Calculations on ordered Mg0.5Cd0.5S0.5Se0.5 in R3m with N12-SX yield a calculated band gap of 2.47 eV. In experiments on HfS2 (P-3m1), the band gap is 1.99 eV (1T, CdI2-type, 300 K, optical absorption). Calculations on 1T-HfS2 in P-3m1 with HSE06+D3(BJ) yield a calculated band gap of 1.54 eV. With HSE06 hybrid DFT, we obtain for In4NAs2Sb in I-4 a calculated band gap of 0.00 eV. With HSE06 hybrid DFT, we obtain for TiNbAu in P4/nmm (at 4 GPa) a calculated band gap of 0.00 eV.